According to SevenNet-0 (machine-learned potential), Li3Ag3Sn2 (space group Pmm2) (-1.5% biaxial strain in the (001) plane) has a volume per atom of 18.3 Å³/atom.

At the PBE+D3(BJ) level, manganese(II) iodide (MnI2) (space group #123) (remark: not the ground state) shows a volume per atom of 42.2 Å³/atom.

According to DFT (r2SCAN), CuK2SbCl6 (space group #225) has a volume per atom of 26.7 Å³/atom.

According to DFT (PBEsol), ordered Cd0.5Zn0.5O (space group #160) has a volume per atom of 13.9 Å³/atom.

At the DFT (PBEsol) level, dyscrasite (Ag3Sb) (space group #25) (+1.5% equibiaxial strain in (001)) shows a volume per atom of 19.1 Å³/atom. Experimentally, unstrained Ag3Sb (Pmm2) has a volume of 18.93 Å³/atom (diffraction).

According to DFT (PBE), Co5Cu3 (space group P-6m2) (-2.4% biaxial strain in the (0001) plane) has a volume per atom of 11.0 Å³/atom.

At the SevenNet-l3i5 (machine-learned potential) level, RuIrGeSi (space group P4mm) shows a volume per atom of 13.9 Å³/atom.

According to MACE-MPA-0 (machine-learned potential), NbTi5C3N3 (space group #156) has a volume per atom of 10.0 Å³/atom.

According to PBE+D3(BJ), Pt3Se4S2 (space group R3) (+1% biaxial strain in the (0001) plane) has a volume per atom of 19.1 Å³/atom.

At the PBE+D3(BJ) level, GaLiSSe (space group #156) shows a volume per atom of 20.9 Å³/atom.

At the DFT (PBEsol) level, diiron boride (Fe2B) (space group #140) shows a volume per atom of 8.6 Å³/atom. Experimentally, Fe2B (I4/mcm) has a volume of 9.24 Å³/atom (diffraction).

At the DFT (PBE) level, ordered Ta0.5Nb0.5W (space group #12) (C2/m atomic arrangement with 67% mixed pairs) shows a volume per atom of 17.0 Å³/atom.

At the DFT (PBEsol) level, VW2N3 (space group #12) shows a volume per atom of 9.6 Å³/atom.

According to DFT (PBEsol), ZnCs3Cl5 (space group #140) has a volume per atom of 33.2 Å³/atom. Measurements on it find a volume of 34.39 Å³/atom (292 K, diffraction).

According to DFT (PBE), MgCd2 (space group Fd-3m) has a volume per atom of 22.9 Å³/atom.

At the DFT (r2SCAN) level, Cd4SeTe3 (space group Pmm2) shows a volume per atom of 33.6 Å³/atom.

According to MACE-MPA-0 (machine-learned potential), ordered Sc0.8Ga0.2N (space group #166) has a volume per atom of 11.1 Å³/atom.

According to DFT (PBEsol), Ba3ZrSn2O9 (space group P4/mmm) has a volume per atom of 14.2 Å³/atom.

According to PET-OMat-S (machine-learned potential), Y2GaBN4 (space group #6) has a volume per atom of 12.3 Å³/atom.

According to DFT (PBE), alpha-copper indium diselenide (under 1 GPa pressure) has a volume per atom of 25.0 Å³/atom. Experiment gives CuInSe2 (I-42d) at ambient pressure a volume of 24.26 Å³/atom (diffraction).

According to DFT (PBE), IrScSi3 (space group #107) has a volume per atom of 16.4 Å³/atom.

At the DFT-LDA level, CaBa2TeO6 (space group #87) shows a volume per atom of 14.3 Å³/atom.

According to GFN1-xTB (tight binding), ordered Si0.5Sn0.5 (space group #119) has a volume per atom of 18.9 Å³/atom.

At the DFT-LDA level, VTaK2S6 (space group #123) shows a volume per atom of 20.5 Å³/atom.

According to PET-OMAD-S (machine-learned potential), CuAuSb (space group #25) (-1% equibiaxial strain in (001)) has a volume per atom of 18.1 Å³/atom.

According to PBEsol+D3, Ga4P2AsSb (space group #160) has a volume per atom of 22.8 Å³/atom.

At the DFT (PBE) level, ordered InTe0.5S0.5 (space group #69) shows a volume per atom of 31.1 Å³/atom.

According to DFT (PBEsol), cesium sodium yttrium chloride (Cs2NaYCl6) (space group #225) has a volume per atom of 30.0 Å³/atom. In the lab, it shows a volume of 30.97 Å³/atom (diffraction).

According to DFT-LDA, SnSiGe2 (space group R3m) (+2% biaxial strain in the (0001) plane) has a volume per atom of 24.5 Å³/atom.

According to LAK, 4H-silicon (space group #194) has a volume per atom of 20.4 Å³/atom. In experiments on Si (Fd-3m), the volume is 20.02 Å³/atom (diffraction).

At the PBE+D3(BJ) level, VInSe4 (space group #10) shows a volume per atom of 22.0 Å³/atom.

At the DFT (PBE) level, InAlN2 (space group P3m1) (+1.5% uniaxial strain along [0001]) shows a volume per atom of 13.3 Å³/atom.